HSE06 hybrid DFT run on trigonal LiTlTiF6 in P312 finished: computed energy gap = 5.14 eV
DD-PBE0 run on La3LuSc2O9 in P3m1 finished: computed direct band gap = 4.766 eV
HSE06 hybrid DFT run on orthorhombic TaMoAuAl5 in Pmm2, (100)-plane biaxial strain: +0.5% finished: computed energy gap = 0.00 eV
TM run on tetragonal YCuSi in P4/nmm, at a pressure of 6 GPa finished: mean atomic volume = 17.0 Å³/atom; vs experiment: YCuSi (P63/mmc) at ambient pressure: volume 18.49 Å³/atom (diffraction)
PBEsol+DMFT run on cubic MnZn12 in Im-3 finished: largest lasting magnetic moment of any d shell in the paramagnetic regime = 2.499 μ_B, largest instantaneous d-shell magnetic moment = 2.892 μ_B
r2SCAN meta-GGA run on hexagonal NbRh3 in P63/mmc finished: average DOS within approximately ±0.2 eV of the Fermi level = 0.621 states/eV per atom, modulus of rigidity (Hill average) = 139.6 GPa, E_Hill = 358.0 GPa, elastic stiffness constant C11 = 470.8 GPa, elastic stiffness constant C12 = 174.8 GPa, elastic stiffness constant C13 = 162.7 GPa
HSE06 hybrid DFT run on Hf3Rh in Cmcm finished: bulk modulus K = 134 GPa
SevenNet-l3i5 (machine-learned potential) run on monoclinic ordered Ta0.3Nb0.7 in C2/m finished: mean atomic volume = 18.3 Å³/atom
r2SCAN meta-GGA run on Ta5Hf4Ni in P4/mmm finished: mean atomic volume = 18.9 Å³/atom
DFT (PBEsol) run on Zn8S5Se2Te in P3m1, +0.75% biaxial strain in the (0001) plane finished: median energy of optical transitions = 5.470 eV, strain energy per atom = 0.770 meV per atom, average in-plane stress (tensile positive) = 1.039 GPa
MS-PBEl run on tetragonal Sr4CdS5 in I4/m finished: computed energy gap = 2.63 eV
HSE06+BSE run on orthorhombic SrO2 (strontium dioxide) in Pnma, at a pressure of 10 GPa finished: exciton binding energy (lowest direct state) = 2.422 eV, n at 589 nm including e–h interaction = 1.905
MACE-MPA-0 (machine-learned potential) run on tetragonal Fe6Co2PtNi in P4mm finished: modulus of rigidity (Hill average) = 74.18 GPa, E_Hill = 197.6 GPa, elastic stiffness constant C11 = 262.3 GPa, elastic stiffness constant C12 = 139.4 GPa, elastic stiffness constant C13 = 182.3 GPa, elastic stiffness constant C33 = 235.2 GPa
DFT (PBEsol) run on tetragonal ordered Ga0.2Al0.8N in I-4 finished: static relative permittivity = 8.8
HSE06 hybrid DFT run on Mg2SiO4 in P-3m1, -2.4% biaxial strain in the (0001) plane, other dimensions held finished: computed direct band gap = 6.997 eV, directional harmonic mean hole mass ⟨1/mh*⟩⁻¹ = 3.502 m0, average in-plane stress (tensile positive) = -7.305 GPa; vs experiment: unstrained Mg2SiO4 (forsterite, Pnma): band gap 8.8 eV
r2SCAN meta-GGA run on hexagonal InAl11O17 in P63/mmc, (10-10)-plane biaxial strain: +2% finished: strain energy per atom = 8.541 meV per atom, average in-plane stress (tensile positive) = 6.212 GPa
DFT (PBEsol) run on HfZr3Mo2Ge4 in Amm2 finished: computed energy gap = 0.00 eV
HSE06 hybrid DFT run on cubic inverse perovskite Ca3GeO, (001)-plane biaxial strain: +1% finished: strong-absorption onset (α = 10 μm⁻¹) = 1.591 eV, spectral reflectance at 589 nm = 34.83 %, real part of the complex refractive index at 589 nm = 3.509, k (589 nm) = 1.099, real part of the complex refractive index at 193 nm = 0.891, k (193 nm) = 1.390
HISS+SOC run on cubic PdPt3In4 in Im-3m, +1.5% axial strain along [110] at fixed cross-section finished: average DOS within approximately ±0.2 eV of the Fermi level = 0.282 states/eV per atom, strain energy per atom = 2.846 meV per atom, σ (uniaxial, tension positive) = 3.266 GPa
r2SCAN meta-GGA run on Ti3Ga2 in P4/mbm finished: mean atomic volume = 16.3 Å³/atom
mBEEF run on RaMoF6 in R-3m, +2% biaxial strain in the (11-20) plane, other dimensions held finished: magnetization M = 0.25 μB/atom
HSE06 hybrid DFT run on tetragonal WRu3IrSi5 in P4mm finished: formation energy from the elements = -0.53 eV per atom
SOGGA11 run on tetragonal Nb5Ta4Co in P4/mmm finished: average DOS within approximately ±0.2 eV of the Fermi level = 1.219 states/eV per atom
DFT-LDA run on Hf4AlC3 in P63/mmc, on the lattice of Hf4InC3 finished: average DOS within approximately ±0.4 eV of the Fermi level = 0.234 states/eV per atom